With HSE06, we obtain for MnCdO2 (P3m1) (remark: not the ground state) a total magnetic moment per atom of 1.25 μ_B/atom. Calculations on Cu4Ni2IrCo (Pc) (2 + 2 superlattice) with PBE yield a total magnetic moment per atom of 0.38 μ_B/atom. With PBE, we obtain for a sheet of VTe2 (two layers, turned 180°, Te over V) a total magnetic moment per atom of 0.31 μ_B/atom. Calculations on FeCoNi (I4mm) with PBEsol yield a total magnetic moment per atom of 1.60 μ_B/atom. Experiment gives Fe0.333Co0.333Ni0.333 (alloy, Fm-3m) a saturation moment per atom of 1.702 μB (5 K, SQUID magnetometry). Calculations on a nanosheet of CrPCl (two layers, turned 180°, P over Cl) with rev-vdW-DF2 yield a total magnetic moment per atom of 0.67 μ_B/atom. With PBEsol, we obtain for L10 PdNi (1 + 1 superlattice) a total magnetic moment per atom of 0.53 μ_B/atom. Calculations on Ni (Fm-3m) with PBEsol yield a total magnetic moment per atom of 0.62 μ_B/atom. In experiments on it, the saturation moment per atom is 0.616 μB (near 0 K). Calculations on VCsBr3 (P6_3/mmc) with r²SCAN (remark: not the ground state) yield a total magnetic moment per atom of 0.60 μ_B/atom. Calculations on a nanosheet of VAsBr (two layers, parallel, As over Br) with PBE+D3(BJ) yield a total magnetic moment per atom of 0.26 μ_B/atom. Calculations on PtNiFe2 (Pmmm) with PBEsol yield a total magnetic moment per atom of 1.60 μ_B/atom. With PBE+D3(BJ), we obtain for VSnSe2S2 (P-3m1) (4 + 4 superlattice) a total magnetic moment per atom of 0.18 μ_B/atom. With LDA, we obtain for VCrS4 (I-4) (1 + 1 superlattice) a total magnetic moment per atom of 0.50 μ_B/atom. Calculations on PrSbTe (P4/nmm) with r²SCAN (remark: doubtful: the cell isn't fully relaxed) yield a total magnetic moment per atom of 0.66 μ_B/atom. With WC, we obtain for Bi2FeRuO6 (R3) (1 + 1 superlattice) a total magnetic moment per atom of 0.37 μ_B/atom. Calculations on NiMnCo4Fe2 (P4/mmm) (1 + 1 superlattice) with PBEsol (remark: doubtful) yield a total magnetic moment per atom of 0.94 μ_B/atom. Calculations on Mn2SrBaO6 (P-6m2) (1 + 1 superlattice) with LDA yield a total magnetic moment per atom of 0.59 μ_B/atom. With PBEsol, we obtain for HgFeSb2 (P-3m1) a total magnetic moment per atom of 0.33 μ_B/atom. With r²SCAN, we obtain for CoFe (P-6m2) (remark: doubtful) a total magnetic moment per atom of 2.20 μ_B/atom. As measured, CoFe (CuZn type, Pm-3m) has a saturation moment per atom of 2.35 μB (0 K, ordered state). With LDA, we obtain for a nanosheet of VS2 (two layers, turned 180°, S over V) a total magnetic moment per atom of 0.00 μ_B/atom. Calculations on MnSrO3 (P6_3/mmc) with PBE+U yield a total magnetic moment per atom of 0.60 μ_B/atom. Calculations on Co6VTa (Cmmm) (1 + 1 superlattice) with PBEsol yield a total magnetic moment per atom of 0.51 μ_B/atom. Calculations on PdAgCo2 (P-6m2) (3 + 3 superlattice) with PBE yield a total magnetic moment per atom of 0.98 μ_B/atom. Calculations on Al4Cu2NiCo (P4/mmm) (1 + 1 superlattice) with r²SCAN yield a total magnetic moment per atom of 0.07 μ_B/atom. Calculations on Pt2NiCoFe4 (Pmmm) (1 + 1 superlattice) with PBEsol (remark: doubtful) yield a total magnetic moment per atom of 1.70 μ_B/atom.